With r2SCAN, we obtain for orthorhombic Mg$_{2}$Hg$_{2}$S$_{3}$Te (Cmmm) a bulk modulus of 69 GPa.
Calculations on monoclinic SnPbGe$_{7}$Si (Cm) with MACE-MPA-0 (machine-learned potential) yield a bulk modulus of 57 GPa.
With r2SCAN, we obtain for tetragonal CsMg$_{4}$As$_{3}$ (P4/mmm) a bulk modulus of 30 GPa.
With AM05, we obtain for tetragonal CuAgCl$_{2}$ (P-4m2) a bulk modulus of 44 GPa.
With PBEsol, we obtain for orthorhombic Cs$_{2}$NaLiTeSe (I2$_{1}$2$_{1}$2$_{1}$) a bulk modulus of 18 GPa.
With PBEsol, we obtain for Pb2CdSe2Te (P3m1) a bulk modulus of 55 GPa.
With MACE-MPA-0 (machine-learned potential), we obtain for orthorhombic HfPdIn (Cmcm) a bulk modulus of 112 GPa.
With PBEsol, we obtain for Ga3B2P5 (Imm2) a bulk modulus of 107 GPa.
Calculations on La4Al4SeS (C2/m) with HSE06 yield a bulk modulus of 68 GPa.
Calculations on monoclinic Na$_{3}$In$_{2}$GaO$_{6}$ (C2/m) with SevenNet-l3i5 (machine-learned potential) yield a bulk modulus of 95 GPa.
Calculations on cubic Nb$_{6}$RhNi (Pm-3) with HSE06 yield a bulk modulus of 209 GPa.
Calculations on orthorhombic ZnCd$_{3}$Se$_{2}$Te$_{2}$ (Amm2) with PBEsol yield a bulk modulus of 48 GPa.
With SevenNet-l3i5 (machine-learned potential), we obtain for orthorhombic Ta$_{6}$Cr$_{2}$MoCo$_{3}$ (Immm) a bulk modulus of 210 GPa.
Measurements on Ti3N4 (I-43d) find a bulk modulus of 290 GPa (X-ray P-V equation of state in a diamond anvil cell). With PBEsol, we obtain for Ti3N4 (R-3m) a bulk modulus of 235 GPa.
With HSE06, we obtain for tetragonal Pd$_{5}$Au (P4/mmm) (remark: doubtful: it relaxed to a cell whose proportions differ from the given one's by over 8%) a bulk modulus of 169 GPa.
Calculations on trigonal KRhTe$_{2}$ (P-3m1) with PBEsol yield a bulk modulus of 46 GPa.